Cr12CdHgGe2 in Fm-3
functional: PET-OMat-S (machine-learned potential)
GH: 76.34 GPa
E_Hill: 202.0 GPa
highest phonon frequency at q = 0 for the cell used in the calculation: 365.6 cm-1
E_mix (ref. Cr6CdGe and Cr6HgGe, both Pm-3): -0.629 meV per atom
VRH Poisson's ratio: 0.323
longitudinal acoustic velocity (polycrystalline average): 5.801 km/s

Cd4Mg2S5Te in P3m1, #156, V_Te (q = 0), 48-atom simulation cell, with respect to the elemental phases
functional: DFT-PBE
ΔEf: 2.64 eV

TiAlAs in Fdd2, #43
functional: DFT-PBE
ΔHf: -0.55 eV atom⁻¹

antifluorite magnesium germanide, Li_i (q = 0), 24-atom cell, Mg-rich growth conditions
functional: DFT-r2SCAN
remark: doubtful: it includes the strain energy of another functional's geometry
ΔEf: 0.42 eV

MgCu2O4 in C2/c, neutral Cu-on-Mg antisite, 28-atom cell
functional: DFT-r2SCAN
total magnetization of the cell: 1 μB
largest local magnetic moment (spin contribution): 0.642 μB

NbP (niobium phosphide) in I41md, #109, (110) facet, 5.9 Å thin film
functional: DFT-PBEsol
E_vac − EF: 3.87 eV

ordered Sc0.6Al0.4N in R-3m, #166, Sn_Al, sublattice concentration 1/8
functional: DFT-PBEsol
energy of substitution: 3.43 eV

CuZnO2 in P3m1, #156
functional: MACE-MPA-0 (machine-learned potential)
cell volume per atom: 12.1 Å3/atom

Cu2MnSn in Ama2, #40, (100) facet, 8.5 Å thin film
functional: DFT-PBEsol
remark: not the ground state
avg. NN distance rNN: 2.606 Å
geometric slab thickness excluding atomic radii: 6.856 Å
minimum nearest-neighbour distance: 2.547 Å

C14 HfAl2, (10-10) facet, 4.5 Å thin film
functional: DFT-r2SCAN
E_vac − EF: 3.89 eV

Ni2GaAs in Pmc21, (010) surface, 11.4 Å film
functional: DFT-PBEsol
avg. NN distance rNN: 2.309 Å
geometric slab thickness excluding atomic radii: 9.712 Å
minimum nearest-neighbour distance: 2.228 Å

Pt (platinum), (001) facet, 9.9 Å thin film
functional: DFT-r2SCAN
avg. NN distance rNN: 2.756 Å
geometric slab thickness excluding atomic radii: 7.752 Å
minimum nearest-neighbour distance: 2.750 Å

NaLaTi2O6 (sodium lanthanum titanate) in Cmmm, #65
functional: MACE-MPA-0 (machine-learned potential)
cell volume per atom: 11.9 Å3/atom

Mo3B2 in P4/mbm, #127
functional: optB86b-vdW
near-Fermi-level density of states (DOS, window half-width ≈ 0.4 eV): 0.527 states/eV per atom

hexagonal gallium telluride in P63/mmc, #194
functional: PBE+D3(BJ)
cell volume per atom: 30.0 Å3/atom
experiment: GaTe (C2/m): volume = 29.94 Å³/atom (diffraction)

B2 CoGa, (110) facet, 6.1 Å thin film
functional: r2SCAN+rVV10
remark: doubtful: it includes the strain energy of another functional's geometry
surface energy: 2.07 J m⁻²